Computed values

Task: estimate the a learned potential, quasi-harmonic to first order, on a structure that the potential relaxed and DFT didn't result for cubic La₄Rh₃ in I4̄3d, #220.
Answer: thermal expansion along c at 300 K by a learned potential 11.0 10⁻⁶/K

Q: What does a learned potential, quasi-harmonic to first order, on a structure that the potential relaxed and DFT didn't give for cubic Ca₄Rh₇P₆ in Im3̄m, #229?
A: The thermal expansion along c at 300 K by a learned potential is 11.4 10⁻⁶/K.

Task: estimate the a learned potential, quasi-harmonic to first order, on a structure that the potential relaxed and DFT didn't result for Ho2Yb7O10 in Cmcm.
Answer: thermal expansion along c at 300 K by a learned potential 12.9 10⁻⁶/K

Task: estimate the a learned potential, quasi-harmonic to first order, on a structure that the potential relaxed and DFT didn't result for cubic Ti₆AuZn in Fm3̄m, #225.
Answer: thermal expansion along c at 300 K by a learned potential 9.3 10⁻⁶/K

Q: What does a learned potential, quasi-harmonic to first order, on a structure that the potential relaxed and DFT didn't give for cubic Tm₄IrHg₃ in Im3̄m, #229?
A: The thermal expansion along c at 300 K by a learned potential is 14.8 10⁻⁶/K.

Q: What does a learned potential, quasi-harmonic to first order, on a structure that the potential relaxed and DFT didn't give for tetragonal MgPd₆BBi in P4₂/mmc, #131?
A: The thermal expansion along c at 300 K by a learned potential is 15.2 10⁻⁶/K.

Task: estimate the a learned potential, quasi-harmonic to first order, on a structure that the potential relaxed and DFT didn't result for SrTcB4 in Pbam.
Answer: thermal expansion along c at 300 K by a learned potential 6.1 10⁻⁶/K

Q: What does a learned potential, quasi-harmonic to first order, on a structure that the potential relaxed and DFT didn't give for Nb3AsTe3 in P63/m?
A: The thermal expansion along c at 300 K by a learned potential is 13.5 10⁻⁶/K.

Task: estimate the a learned potential, quasi-harmonic to first order, on a structure that the potential relaxed and DFT didn't result for rhombohedral Ni₃CoO₄ in R3̄m, #166.
Answer: thermal expansion along c at 300 K by a learned potential 10.0 10⁻⁶/K

Q: What does a learned potential, quasi-harmonic to first order, on a structure that the potential relaxed and DFT didn't give for orthorhombic ScAuBe in Pnma, #62?
A: The thermal expansion along c at 300 K by a learned potential is 15.2 10⁻⁶/K.

Q: What does a learned potential, quasi-harmonic to first order, on a structure that the potential relaxed and DFT didn't give for cubic Mg₄Ir₇Ge₆ in Im3̄m, #229?
A: The thermal expansion along c at 300 K by a learned potential is 9.3 10⁻⁶/K.

Q: What does a learned potential, quasi-harmonic to first order, on a structure that the potential relaxed and DFT didn't give for T′-Sm₂CuO₄?
A: The thermal expansion along c at 300 K by a learned potential is 15.3 10⁻⁶/K.
When it is measured, the linear thermal expansion coefficient is 15.9 10⁻⁶/K (along c, 298 to 1123 K, high-temperature powder XRD).

Task: estimate the a learned potential, quasi-harmonic to first order, on a structure that the potential relaxed and DFT didn't result for anti-Th3P4-type Y₄Sb₃.
Answer: thermal expansion along c at 300 K by a learned potential 11.2 10⁻⁶/K

Q: What does a learned potential, quasi-harmonic to first order, on a structure that the potential relaxed and DFT didn't give for hexagonal Hf₂Zr₃Ir₃N in P6₃/mcm, #193?
A: The thermal expansion along c at 300 K by a learned potential is 10.8 10⁻⁶/K.

Task: estimate the a learned potential, quasi-harmonic to first order, on a structure that the potential relaxed and DFT didn't result for orthorhombic Y₃Os in Pnma, #62.
Answer: thermal expansion along c at 300 K by a learned potential -2.0 10⁻⁶/K

Task: estimate the a learned potential, quasi-harmonic to first order, on a structure that the potential relaxed and DFT didn't result for tetragonal LiNi₂FeO₄ in I4/mmm, #139.
Answer: thermal expansion along c at 300 K by a learned potential 12.4 10⁻⁶/K

Task: estimate the a learned potential, quasi-harmonic to first order, on a structure that the potential relaxed and DFT didn't result for orthorhombic SrLaTc₄Si₄ in Cmmm, #65.
Answer: thermal expansion along c at 300 K by a learned potential -0.1 10⁻⁶/K

Task: estimate the a learned potential, quasi-harmonic to first order, on a structure that the potential relaxed and DFT didn't result for cubic LuNi₂In in Fm3̄m, #225.
Answer: thermal expansion along c at 300 K by a learned potential 13.6 10⁻⁶/K

Task: estimate the a learned potential, quasi-harmonic to first order, on a structure that the potential relaxed and DFT didn't result for HoCrO4 in I41/a.
Answer: thermal expansion along c at 300 K by a learned potential 10.0 10⁻⁶/K

Q: What does a learned potential, quasi-harmonic to first order, on a structure that the potential relaxed and DFT didn't give for rhombohedral Dy₂Pd₃PbBi in R3m, #160?
A: The thermal expansion along c at 300 K by a learned potential is 6.4 10⁻⁶/K.

Task: estimate the a learned potential, quasi-harmonic to first order, on a structure that the potential relaxed and DFT didn't result for cubic MgPd₆HgB in F4̄3m, #216.
Answer: thermal expansion along c at 300 K by a learned potential 11.0 10⁻⁶/K

Task: estimate the PET-OMat, quasi-harmonic to first order, on a structure that the potential relaxed and DFT didn't result for cubic Pa₇As in Fm3̄m, #225.
Answer: thermal expansion along c at 300 K by a learned potential 1.7 10⁻⁶/K

Q: What does a learned potential, quasi-harmonic to first order, on a structure that the potential relaxed and DFT didn't give for BaOs4Sb12 in Im-3?
A: The thermal expansion along c at 300 K by a learned potential is 7.5 10⁻⁶/K.

Q: What does a learned potential, quasi-harmonic to first order, on a structure that the potential relaxed and DFT didn't give for NdNi4As3 in P4/mmm?
A: The thermal expansion along c at 300 K by a learned potential is 9.6 10⁻⁶/K.

Task: estimate the a learned potential, quasi-harmonic to first order, on a structure that the potential relaxed and DFT didn't result for hexagonal Zr₃Ta₂Al₃B in P6₃/mcm, #193.
Answer: thermal expansion along c at 300 K by a learned potential 6.7 10⁻⁶/K

Task: estimate the PET-OMat, quasi-harmonic to first order, on a structure that the potential relaxed and DFT didn't result for tetragonal BaRhSi₃ in I4mm, #107.
Answer: thermal expansion along c at 300 K by a learned potential 1.1 10⁻⁶/K

Task: estimate the PET-MAD, quasi-harmonic to first order, on a structure that the potential relaxed and DFT didn't result for orthorhombic ThCoB₄ in Cmmm, #65.
Answer: thermal expansion along c at 300 K by a learned potential 15.1 10⁻⁶/K

Task: estimate the a learned potential, quasi-harmonic to first order, on a structure that the potential relaxed and DFT didn't result for cubic V₁₃OsSb₂ in Fm3̄, #202.
Answer: thermal expansion along c at 300 K by a learned potential 8.0 10⁻⁶/K

Q: What does a learned potential, quasi-harmonic to first order, on a structure that the potential relaxed and DFT didn't give for CaCu3Co4O12 in Im-3?
A: The thermal expansion along c at 300 K by a learned potential is 6.8 10⁻⁶/K.

Task: estimate the a learned potential, quasi-harmonic to first order, on a structure that the potential relaxed and DFT didn't result for tetragonal Al₃Ge₅Si₂As₂ in P4̄m2, #115.
Answer: thermal expansion along c at 300 K by a learned potential 3.7 10⁻⁶/K

Q: What does a learned potential, quasi-harmonic to first order, on a structure that the potential relaxed and DFT didn't give for cubic Ba₂CoTeO₆ in Fm3̄m, #225?
A: The thermal expansion along c at 300 K by a learned potential is 10.3 10⁻⁶/K.

Q: What does a learned potential, quasi-harmonic to first order, on a structure that the potential relaxed and DFT didn't give for orthorhombic YPdSn in Pnma, #62?
A: The thermal expansion along c at 300 K by a learned potential is 10.4 10⁻⁶/K.